Calculations on the (10-11) trigonal Ti2PbO6 surface (P-31m, #162) with HSE06, as a correction to r²SCAN+rVV10 yield an ionisation energy calculated with HSE06 of 8.40 eV and a hybrid-functional (HSE06) electron affinity at the most stable facet of 5.92 eV. Calculations on rhombohedral TlIn3B4O12 (R-3c, #167) with r²SCAN+rVV10 yield a volume of 10.7 A^3/atom. Calculations on tetragonal CaBa2Si2O5Br4 (P4212, #90) with DFT-HSE06 yield a computed smallest direct gap of 5.40 eV and a bandgap calculated with spin–orbit coupling (SOC) of 5.35 eV. With r²SCAN+U, we obtain for the (111) tetragonal HfNiLi2O4 surface (P4122, #91) a surface energy σ of 1.20 J/m². With r²SCAN+U+rVV10, we obtain for pyrochroite MnO2H2 (P-3m1, #164) a bulk modulus of 58 GPa. Measurements on it find a bulk modulus of 41 GPa (powder, neutron diffraction under pressure). With DFT-HSE06, we obtain for monoclinic LiSb3O8 (P21/c, #14) a computed smallest direct gap of 3.15 eV, a bandgap calculated with spin–orbit coupling (SOC) of 3.15 eV, a density ρ of 6.14 g/cm³ and an energy relative to the most stable decomposition products of -59 meV/atom. With DFT-r2SCAN, we obtain for the (101) surface of Nb2OsB2 (P4/mnc) a surface energy σ of 2.72 J/m². Calculations on Li13Zn11N12 (P1) with DFT-r2SCAN yield a volume of 9.6 A^3/atom. With DFT-r2SCAN, we obtain for cubic Pt2K (Fd-3m, #227) (no spin) a volume of 19.4 A^3/atom. With r²SCAN+rVV10, we obtain for orthorhombic NbBa2Si2 (Ibam, #72) a highest magnetic moment on any atom of 0.60 μB, a magnetization of 0.00 T, an absolute value of the spin polarization at E_F of 0.00 % and an energy of the lowest non-ferromagnetic order relative to the ferromagnetic state of -5 meV per magnetic atom. With r²SCAN+rVV10, we obtain for tetragonal BiNbBa (I4/mmm, #139) a volume of 34.6 A^3/atom. With r²SCAN+U, we obtain for orthorhombic TiZnO3 (Imma, #74) a density ρ of 4.81 g/cm³ and an energy relative to the most stable decomposition products of 10 meV/atom. Measurements on TiZnO3 (R-3) find a density of 5.16 g/cm³.